We ran r2SCAN on trigonal NiCu2Al3 (No. 164) and found that its modulus of elasticity in shear is 68 GPa and its modulus of elasticity in tension is 176 GPa. We ran r2SCAN on monoclinic MnReO5 (No. 14) and found that its modulus of elasticity in shear is 66 GPa and its modulus of elasticity in tension is 161 GPa. We ran r2SCAN+rVV10 on triclinic Li6Bi8O22(O2) (No. 2) and found that its modulus of elasticity in shear is 34 GPa and its modulus of elasticity in tension is 88 GPa. When trigonal Ba3Ga3PaGe2O14 (No. 150) is calculated with r2SCAN, the modulus of elasticity in shear is 36 GPa and the modulus of elasticity in tension is 96 GPa. When rhombohedral La3MgRu9Rh6InAs48 (No. 148) is calculated with r2SCAN, the modulus of elasticity in shear is 84 GPa and the modulus of elasticity in tension is 207 GPa. We ran r2SCAN on orthorhombic Cu2SiS3 (No. 44) and found that its modulus of elasticity in shear is 38 GPa and its modulus of elasticity in tension is 101 GPa. Experiment gives Sb2Te3 (R-3m) a shear modulus of 18 GPa (polycrystal, 300 K, resonant ultrasound) and a Young's modulus of 45 GPa (polycrystal, 300 K, resonant ultrasound). When orthorhombic antimony telluride (No. 62) is calculated with r2SCAN+D4, the modulus of elasticity in shear is 7 GPa and the modulus of elasticity in tension is 20 GPa. We ran r2SCAN on K2CuNbO3Te (P4/nmm) and found that its modulus of elasticity in shear is 33 GPa and its modulus of elasticity in tension is 83 GPa. When CuInSe2 (I-42d) is measured, the shear modulus is 21.81 GPa (polycrystal, 295 K, from pulse-echo speeds of sound) and the Young's modulus is 68.8 GPa (chalcopyrite, ultrasound). We ran r2SCAN on chalcopyrite copper indium diselenide and found that its modulus of elasticity in shear is 23 GPa and its modulus of elasticity in tension is 62 GPa. We ran r2SCAN+rVV10 on monoclinic Mg3CdBeTe5 (No. 4) and found that its modulus of elasticity in shear is 16 GPa and its modulus of elasticity in tension is 43 GPa. When TaNbC (Pca21) is calculated with r2SCAN, the modulus of elasticity in shear is 132 GPa and the modulus of elasticity in tension is 340 GPa. We ran r2SCAN+rVV10 on rhombohedral CdAlSbSe (No. 160) and found that its modulus of elasticity in shear is 23 GPa and its modulus of elasticity in tension is 61 GPa.